DFT results

Y2CuInS4 (Cmcm) was studied in r²SCAN, where its average volume per atom equals 23 Å^3/atom.
CaAu4Al8Si (P4mm) was studied in r²SCAN, where its average volume per atom equals 19 Å^3/atom.
Within r²SCAN, Hf6RuZn5 (Cmmm) is found to have an average volume per atom of 18 Å^3/atom.
C2H6CsNO4S2 (P21/c) was studied in r2SCAN+rVV10, where its average volume per atom equals 13 Å^3/atom. When it is measured, the volume is 13.01 Å³/atom (diffraction).
Rb3MnCr2Cl9 (P-3m1) was studied in r2SCAN+U+rVV10, where its average volume per atom equals 25 Å^3/atom.
Sr2Au4In3Ga (P-4m2) was studied in r²SCAN, where its average volume per atom equals 24 Å^3/atom.
C22H34Cu2I2O4S4 (C2/m) was studied in r2SCAN+rVV10, where its average volume per atom equals 10 Å^3/atom.
zinc metal (P63/mmc) was studied in r²SCAN, where its average volume per atom equals 15 Å^3/atom.
Within r²SCAN, La2EuB10O19 (C2) is found to have an average volume per atom of 11 Å^3/atom.
Y2InBi (Cmcm) was studied in r2SCAN+rVV10, where its average volume per atom equals 30 Å^3/atom.
Zn2MnNbO6 (P1) was studied in r2SCAN+U, where its average volume per atom equals 11 Å^3/atom.
Within r2SCAN+rVV10, C7H6O4 (P-1) is found to have an average volume per atom of 9 Å^3/atom.